DFT results

PdTeSe (P3m1) | r2SCAN | cell volume per atom: 23 Å3/atom
rock-salt yttrium(III) nitride | SG4 | cell volume per atom: 14 Å3/atom; vs observed: volume 14.50 Å³/atom (diffraction)
bismuth orthoarsenate (I4$_1$/a) | PET-MAD-S 1.6 (machine-learned potential) | cell volume per atom: 13 Å3/atom; vs observed: volume 12.58 Å³/atom (diffraction)
ZnBi$_2$ZrO$_6$ (R3) | TM | cell volume per atom: 14 Å3/atom